First-principles data

Formula  Space group  Case  Functional  Result  measured
BaGe  #63  -  DFT (PBEsol)  average DOS within approximately ±0.2 eV of the Fermi level 0.323 states/eV per atom  -
NaCl-type HfC  -  P = 8 GPa  DFT (PBE)  average DOS within approximately ±0.2 eV of the Fermi level 0.141 states/eV per atom  -
HfTi2C3  P-3m1  -  SevenNet-0 (machine-learned potential)  arithmetic mean of the Voigt and Reuss shear moduli 141.1 GPa; Young's modulus E in the Hill approximation 356.9 GPa; stiffness matrix element C11 427.2 GPa; stiffness matrix element C12 146.6 GPa; stiffness matrix element C13 180.0 GPa; stiffness matrix element C33 412.4 GPa  -
bcc Mo  -  uniaxial strain ∥ [111]: +1%  DFT (PBEsol)  basal-plane ρλ 5.955 10⁻¹⁶ Ω m²; ρ × λ parallel to the c axis 5.901 10⁻¹⁶ Ω m²; energy relative to the unstrained structure 1.489 meV/atom; uniaxial stress (+ tensile, − compressive) 2.839 GPa  -
layered LiRhO$_{2}$  -  (0001)-plane biaxial strain: -2%  HSE06@PBE  calculated smallest valence-to-conduction band gap at the same k-point 3.333 eV  -
SnSi$_{3}$  #115  -2.4% [100] uniaxial strain, lateral dimensions fixed  DFT (PBEsol)  energy relative to the unstrained structure 6.481 meV/atom; uniaxial stress (+ tensile, − compressive) -3.715 GPa  -
half-Heusler ScNiSb  -  -  DFT (PBEsol)  length of lattice vector a 6.036 angstrom; density 6.809 g/cm^3; ⟨d$_{NN}$⟩ 2.614 angstrom; mean interatomic distance between nickel and its 8 nearest neighbouring atoms 2.614 angstrom  a = 6.07 Å (X-ray diffraction)
Rb$_{2}$NiF$_{6}$  #225  -  HSEsol  calculated smallest valence-to-conduction band gap at the same k-point 4.404 eV  -